According to PET-MAD-S 1.6 (machine-learned potential), CuGaO$_8$W$_2$ (space group P2) (remark: without LO-TO splitting) has a top optical phonon of 824 cm⁻¹. According to PET-OMat-S (machine-learned potential), rock-salt TiN (space group Fm-3m) (remark: without LO-TO splitting) has a top optical phonon of 487 cm⁻¹. At the MACE-MPA-0 (machine-learned potential) level, O$_2$PbSeZr (space group P4/mmm) (P = 10 GPa) (remark: without LO-TO splitting) shows a top optical phonon of 471 cm⁻¹. Measurements on unstrained BaO3Zr (cubic perovskite, Pm-3m) find a highest zone-centre phonon of 516 cm⁻¹ (single crystal, infrared reflectivity with Kramers-Kronig analysis). According to rigid-ion Morse (force field), cubic perovskite BaO$_3$Zr (-2.4% uniaxial deformation along [111]) (remark: without LO-TO splitting) has a top optical phonon of 838 cm⁻¹. At the PBE level, KAgPbN2 (space group P-4m2) (remark: without LO-TO splitting) shows a top optical phonon of 260 cm⁻¹. At the SevenNet-l3i5 (machine-learned potential) level, LaLuNb$_2$O$_8$ (space group C2) (remark: without LO-TO splitting) shows a top optical phonon of 774 cm⁻¹. At the PBE level, ZrTa (space group Cmmm) (remark: without LO-TO splitting) shows a top optical phonon of 124 cm⁻¹. According to PBEsol, AgAuSe (space group P63/mmc) (remark: without LO-TO splitting) has a top optical phonon of 94 cm⁻¹. At the PET-OMat-S+D3(BJ) (machine-learned potential) level, AgI$_4$Sc (space group P2/m) (remark: without LO-TO splitting) shows a top optical phonon of 232 cm⁻¹. Experiment gives SrTiO3 (Pm-3m) a highest zone-centre phonon of 546 cm⁻¹ (cubic perovskite, earlier experimental reports). According to PBEsol, cubic SrTiO3 (space group Pm-3m) (started as Pm-3m) (remark: without LO-TO splitting) has a top optical phonon of 533 cm⁻¹. As measured, unstrained NbP (non-centrosymmetric body-centred tetragonal (NbAs type), I41md) has a highest zone-centre phonon of 389.2 cm⁻¹ (single crystal, 300 K, polarized micro-Raman). According to PET-MAD-S 1.6 (machine-learned potential), NbP (space group I4$_1$md) ((100) biaxial strain, ε = -0.75%) (remark: without LO-TO splitting) has a top optical phonon of 365 cm⁻¹. According to rVV10, Ge$_2$S$_5$SbSc (space group P3m1) (remark: without LO-TO splitting) has a top optical phonon of 313 cm⁻¹. According to PBE+D3(BJ), ordered MoSSe$_{0.5}$Te$_{0.5}$ (space group P3m1) ((0001) biaxial strain, ε = -3%) (remark: without LO-TO splitting) has a top optical phonon of 440 cm⁻¹. According to PET-OMAD-S (machine-learned potential), AlC$_4$GeTa$_6$ (space group P-6m2) (remark: without LO-TO splitting) has a top optical phonon of 646 cm⁻¹. At the rev-vdW-DF2 level, I$_3$P (space group P6$_3$) (remark: without LO-TO splitting) shows a top optical phonon of 282 cm⁻¹. At the PBE level, a sheet of MoSe2 (remark: without LO-TO splitting) shows a top optical phonon of 342 cm⁻¹. When Si0.5Ge0.5 (diamond-type random alloy, Fd-3m) is measured, the highest zone-centre phonon is 490 cm⁻¹ (film, 300 K, Raman scattering). According to LDA, wurtzite SiGe (space group P63mc) (remark: without LO-TO splitting) has a top optical phonon of 413 cm⁻¹. At the PBE level, AlBiGaSb (space group P3m1) ((0001) biaxial strain, ε = +1.5%) (remark: without LO-TO splitting) shows a top optical phonon of 291 cm⁻¹. At the MACE-MPA-0 (machine-learned potential) level, MoRuSi (space group F-43m) (remark: without LO-TO splitting) shows a top optical phonon of 281 cm⁻¹. According to PBEsol, Cl$_6$Cs$_2$PbSn (space group P4/mmm) (remark: without LO-TO splitting) has a top optical phonon of 241 cm⁻¹. At the PBE level, ordered BeSe$_{0.75}$S$_{0.25}$ (space group P-43m) (remark: without LO-TO splitting) shows a top optical phonon of 613 cm⁻¹. At the PBEsol level, Ga$_2$InN$_3$ (space group I-4m2) (+2% (001) biaxial strain, out-of-plane dimension fixed) (remark: without LO-TO splitting) shows a top optical phonon of 606 cm⁻¹. According to MACE-MPA-0 (machine-learned potential), ordered Na$_{0.25}$Li$_{1.75}$O (space group R-3m) (remark: without LO-TO splitting) has a top optical phonon of 792 cm⁻¹. According to CHGNet 0.3.0 (machine-learned potential), FeMnO$_6$Y$_2$ (space group P4/mmm) (remark: without LO-TO splitting) has a top optical phonon of 780 cm⁻¹.